First-principles data

compound, space group, system, functional, remark, result, experiment
tetragonal Sn2GeSi, "P-4m2, tetragonal", at 1.5 GPa, GFN1-xTB (tight binding), without LO-TO splitting, top zone-centre optical mode 351 cm^-1, -
defect chalcopyrite CdGa2Se4, "I-4, tetragonal", -, revTPSS, -, m_h* (harmonic average over directions) 0.327 m₀, -
rhombohedral SrAl2SnO6, "R32, rhombohedral", -, DFT-r2SCAN, -, mean atomic volume 10.4 Å³ per atom, -
C15 ZrZn2, Fd-3m, -, DFT-PBE, -, mean atomic volume 16.9 Å³ per atom, volume = 16.86 Å³/atom (diffraction)
cubic Cs2RbBiH6, "Fm-3m, cubic", -, WC, -, m_h* (harmonic average over directions) 1.128 m₀, -
MgZrOs2C4, P4mm, +2% biaxial strain in the (110) plane, DFT-PBE, -, average DOS within approximately ±0.2 eV of the Fermi level 0.506 states/eV per atom; strain energy 8.110 meV/atom; average in-plane stress (tensile positive) 5.063 GPa, -
orthorhombic CaTiO3, -, -0.5% uniaxial strain along [001], PET-MAD-S 1.6 (machine-learned potential), -, "strain energy 0.194 meV/atom; σ (uniaxial, tension positive) -1.163 GPa", -
Sb3GaSe4Te2, -, sheet, WC, -, calculated min. direct gap 0.550 eV, -
2H-WSSe, "P63mc, hexagonal", +2% biaxial strain in the (0001) plane, GFN1-xTB (tight binding), doubtful: it relaxed to a cell whose proportions differ from the given one's by over 8%, strain energy 9.427 meV/atom; average in-plane stress (tensile positive) 4.095 GPa, -
tetragonal Zn4GeSiO8, "I-4, tetragonal", -, DFT-PBEsol, -, mean atomic volume 11.7 Å³ per atom, -
orthorhombic InGaAlSb3, "Imm2, orthorhombic", -, DFT-PBEsol, -, mean atomic volume 30.8 Å³ per atom, -
orthorhombic ZrTiO4, "Cmmm, orthorhombic", -, HSE03, -, calculated bandgap 3.35 eV, "ZrTiO4 (alloy, Pbcn): band gap = 3.65 eV (diffuse reflectance at room temperature)"